Calculated properties

| Formula | Symmetry | Case | Functional | Remark | Volume per atom [A^3/atom] | lab value |
|---|---|---|---|---|---|---|
| CrO₆RbV | Imma | at p = 2 GPa | PET-OMat-S (machine-learned potential) | - | 13.3 | - |
| Bi₂NaSb₂Sc | Amm2 | - | r²SCAN | - | 28.1 | - |
| ordered Cd₀.₂Zn₀.₈Se | R3m | (0001) in-plane biaxial strain of -1.5% | GGA-PBEsol | - | 23.0 | - |
| LaS₈Ta₂Y | Cm | - | PET-OMat-S (machine-learned potential) | - | 23.9 | - |
| TaVMoSi6 | P2 | - | GGA-PBE | - | 13.7 | - |
| AuBiO2 | P4mm | - | r²SCAN | - | 15.7 | - |
| Be | P6₃/mmc | - | GGA-PBE | - | 7.9 | volume 8.11 Å³/atom (diffraction) |
| MnS | I-4m2 | (001) in-plane biaxial strain of -1% | PET-OMat-S (machine-learned potential) | - | 22.5 | unstrained MnS (F-43m): volume 21.95 Å³/atom (diffraction) |
| La₂N₂S₂Sn | P-6m2 | at p = 1 GPa | GGA-PBEsol | - | 19.8 | - |
| As₂Ga₂Mg | Cmmm | - | PET-OMat-S (machine-learned potential) | doubtful: it relaxed to a cell whose proportions differ from the given one's by over 8% | 21.2 | - |
| ordered Cd₀.₅Hg₀.₅Se₀.₅Te₀.₅ | P3m1 | - | GGA-PBEsol | - | 31.4 | - |
| ordered Al₀.₅In₀.₅N | P4/mmm | at p = 3 GPa | MS2 | - | 10.6 | - |
| TeZn | - | - | GGA-PBE | - | 29.3 | volume 28.08 Å³/atom (diffraction) |
| Al₆NiRh₂Ru₃ | Immm | - | GGA-PBE | - | 13.3 | - |
| MgO₈SnTa₂ | Amm2 | (010) in-plane biaxial strain of +1% | GGA-PBE | - | 14.3 | - |
| Na₂S₃ | Cmc2₁ | - | r²SCAN | - | 21.2 | - |
| Cd₂MgO₃ | P-3m1 | (0001) in-plane biaxial strain of -1% | GGA-PBE | - | 12.2 | - |
| alpha-As | - | - | PET-OMat-S (machine-learned potential) | - | 22.6 | volume 21.30 Å³/atom (4 K, diffraction) |
| 3C-CSi | F-43m | - | LDA | - | 10.1 | volume 10.35 Å³/atom (diffraction) |
| ordered W₀.₇₅Mo₀.₂₅O₃ | Pmm2 | (001) in-plane biaxial strain of -1.6% | GGA-PBEsol | - | 13.7 | - |
| CCrInN | P4/mmm | - | AM05 | - | 11.1 | - |
| BBaF₁₀P | P-62m | (0001) in-plane biaxial strain of +1.5% | PET-OMAD-S (machine-learned potential) | - | 15.0 | - |
| ordered Ba₂Zr₀.₅Ti₀.₅SnO₆ | I4/mmm | (100) in-plane biaxial strain of -1% | PET-OMAD-S+D3(BJ) (machine-learned potential) | - | 13.3 | - |
| Si₂V₂Zr | I4/mmm | - | MACE-MPA-0 (machine-learned potential) | - | 15.2 | - |
| GaLuO₃ | P6₃/mmc | (11-20) in-plane biaxial strain of -2.4% | GGA-PBE | - | 11.9 | - |
| HfGe3O8 | Amm2 | - | MACE-MPA-0 (machine-learned potential) | - | 11.0 | - |
| Ga₂InN₃ | R3 | - | GFN1-xTB (tight binding) | - | 14.2 | - |
| AlBi₂FeO₆ | P4/mmm | - | MACE-MPA-0 (machine-learned potential) | - | 11.5 | - |
| Cu₃NiPt | R3m | - | EAM (force field) | - | 12.1 | - |
| ordered SnS₀.₂₅Se₀.₇₅ | P4/mmm | - | r²SCAN | - | 26.6 | - |
| beta-GaN | - | - | TPSS | doubtful: the cell isn't fully relaxed | 11.6 | GaN (P63mc): volume 11.52 Å³/atom (diffraction) |
| GeO₆Si₂ | C222 | +1.5% strain applied along the [001] axis | GGA-PBEsol | - | 14.6 | - |